Computed values

NaSbSeTe [R3m, no. 160]
functional: DFT-LDA
theoretical electronic band gap: 0.74 eV

PbZnTe2 [P3m1]
functional: PBEsol+D3
electron band mass: 0.48 m_e

AlB<sub>5</sub>N<sub>4</sub>P<sub>2</sub> [P-6m2, no. 187]
functional: rev-vdW-DF2
theoretical electronic band gap: 0.90 eV

MoTi<sub>7</sub> [P4/mmm, no. 123]
functional: r2SCAN+SOC
mean atomic volume: 17.0 Å³ per atom

TlLuTe2 [P63/mmc]
functional: GGA-PBEsol
bulk modulus: 37 GPa

TlK<sub>2</sub>PO<sub>4</sub> [Imm2, no. 44]
functional: GGA-PBEsol
remark: doubtful
reciprocal of the direction-averaged inverse hole effective mass: 1.300 m_e

Al<sub>4</sub>B<sub>2</sub>As<sub>5</sub>Sb [P3m1, no. 156]
functional: r²SCAN
bulk modulus: 79 GPa

C16H8Br8GaS4Se8 [C2/c], +1% uniaxial strain along [001]
functional: r2SCAN+D3(BJ)
maximum distance from C to its first-shell neighbors: 1.358 Å

TiHf2S3Se3 [R3]
functional: B1WC
theoretical electronic band gap: 1.08 eV

InGa2Se4 [P-42m], -1.2% biaxial strain in the (100) plane
functional: r²SCAN
unit-cell edge length c: 6.096 Å
D<sub>calc</sub>: 4.871 g/cc
average nearest-neighbor distance ⟨d<sub>NN</sub>⟩: 2.500 Å
minimum first-shell distance around Se: 2.467 Å
maximum distance from Se to its first-shell neighbors: 2.677 Å

Pt<sub>2</sub>NiRh<sub>21</sub> [Immm, no. 71]
functional: r²SCAN
N(E) within ~0.4 eV of E<sub>F</sub>: 1.359 states/eV per atom
spin polarization near the Fermi level: 0.56 %
largest local magnetic moment (spin contribution): 1.055 μ_B

Rb<sub>2</sub>GeClBr<sub>3</sub> [Immm, no. 71], in the unit cell of Cs<sub>2</sub>GeClBr<sub>3</sub>
functional: HSE
remark: doubtful
reflectivity R(λ = 589 nm): 15.63 %
imaginary part of the refractive index at 589 nm: 0.004

Ga<sub>2</sub>Sb<sub>2</sub>Se<sub>3</sub>Te<sub>3</sub> [Imm2, no. 44], in the unit cell of Sc<sub>2</sub>Sb<sub>2</sub>Se<sub>3</sub>Te<sub>3</sub>
functional: r²SCAN
average nearest-neighbor distance ⟨d<sub>NN</sub>⟩: 2.774 Å
⟨d⟩ from the Ga site to its 6 NNs: 2.751 Å

Ga<sub>2</sub>In<sub>3</sub>As<sub>5</sub> [C2, no. 5], under biaxial strain of +1.2% in the (100) plane
functional: r²SCAN
cell length a: 13.27 Å
cell length b: 6.006 Å
unit-cell edge length c: 9.462 Å
D<sub>calc</sub>: 5.402 g/cc
average nearest-neighbor distance ⟨d<sub>NN</sub>⟩: 2.526 Å
minimum first-shell distance around As: 2.473 Å

AgSrTeCl [P4/nmm, no. 129]
functional: GGA-PBEsol
mean atomic volume: 25.5 Å³ per atom

Zn<sub>5</sub>MgSe<sub>2</sub>Te<sub>4</sub> [P3m1, no. 156], under biaxial strain of -2.4% in the (0001) plane
functional: DD-RSH-CAM
theoretical E<sub>g</sub>^dir: 1.818 eV

Fe<sub>2</sub>Mn<sub>7</sub>O<sub>6</sub> [C2/m, no. 12], in the unit cell of Mn<sub>7</sub>Ga<sub>2</sub>O<sub>6</sub>
functional: HSE
magnetization M: 2.53 μB per atom

Au<sub>2</sub>Cr [Pnma, no. 62], P = 12 GPa
functional: HSE
magnetization M: 0.00 μB per atom

B20 manganese monogermanide, uniaxially strained by +3% along [001], zero transverse strain
functional: GGA-PBEsol
magnetization M: 0.97 μB per atom
lab value: unstrained MnGe (cubic B20 (FeSi type), P213): saturation moment per atom = 1 μB (ceramic, high-field magnetisation)

BaSrTa2O6 [P4/mmm]
functional: GGA-PBEsol
enthalpy of formation: -2.98 eV/atom

Co<sub>2</sub>NbTi<sub>3</sub> [P4/mmm, no. 123]
functional: DFT-LDA
enthalpy of formation: -0.30 eV/atom

Sc3Cu2Zn [P4/mmm]
functional: DFT-LDA
mean atomic volume: 16.4 Å³ per atom

calcium pyrotantalate (Ca<sub>2</sub>Ta<sub>2</sub>O<sub>7</sub>) [Fd-3m, no. 227], uniaxial [111] strain of -0.8%
functional: HSE
theoretical electronic band gap: 3.76 eV

TiNiAl6 [C2]
functional: HSEsol
N(E) within ~0.4 eV of E<sub>F</sub>: 0.292 states/eV per atom